First-principles data

Calculations on bracewellite (CrO2H) with r²SCAN+U yield a V/N of 8.2 Å³ per atom. Experimentally, CrO2H (Pmn21) has a volume of 7.82 Å³/atom (diffraction).
Calculations on Fe2RbF6 (Fd-3m) with r²SCAN+rVV10 yield a V/N of 15.3 Å³ per atom. Experimentally, Fe2RbF6 (Pnma) has a volume of 14.78 Å³/atom (296 K, diffraction).
Calculations on AlTl4CsS4 (I-4) with r²SCAN+rVV10 yield a V/N of 29.7 Å³ per atom.
Calculations on ordered K1.25Na0.75S (P-42m) with HSEsol yield a V/N of 28.9 Å³ per atom.